- AlCo2Nb (space group P4/mmm): GGA-PBEsol elastic Debye temperature 509.6 K
- rutile GeO2, (100) plane strained biaxially by +4.5%, remaining dimensions unchanged: PBE0@PBE theoretical smallest direct gap 2.555 eV; vs measured: unstrained GeO2 (rutile, P42/mnm): band gap 4.68 eV
- 2H-Ag: GGA-PBEsol lattice constant a 2.872 Å, lattice constant c 4.682 Å, density 10.72 g/cm³, mean distance to the nearest neighbour 2.868 Å, shortest distance from Ag to its first shell of neighbours 2.868 Å, longest distance from Ag to its first shell of neighbours 2.872 Å; vs measured: a = 2.93, c = 4.79 Å (diffraction); Ag (Fm-3m): density 10.51 g/cm³ (99.9% Ag)
- ordered InP0.5As0.5 (space group R-3m): WC density of states within about 0.2 eV of the Fermi level 0.529 states/eV per atom, mean Fermi velocity 7.167 10⁵ m/s
- PtAg (space group P4/mmm): GGA-PBEsol density 16.01 g/cm³, mean distance to the nearest neighbour 2.750 Å, mean distance from Pt to its 12 nearest neighbours 2.814 Å, mean distance from Ag to its 12 nearest neighbours 2.814 Å
- LiKTe (space group P4/nmm), under 4 GPa: DFT-LDA theoretical band gap 2.93 eV
- hexagonal diamond Si, biaxial ε∥ = +1.5%, (10-10) plane: GGA-PBEsol transverse speed of sound in a polycrystal 5.147 km/s, elastic Debye temperature 619.2 K; vs measured: unstrained Si (Fd-3m): transverse speed of sound 5.84 km/s, Debye temperature 645 K (single crystal, 280 K)
- TaInSr2O6 (space group I4/m): HSE06@PBE theoretical smallest direct gap 6.148 eV; vs measured: TaInSr2O6 (P21/c): band gap 3.84 eV (powder, diffuse reflectance)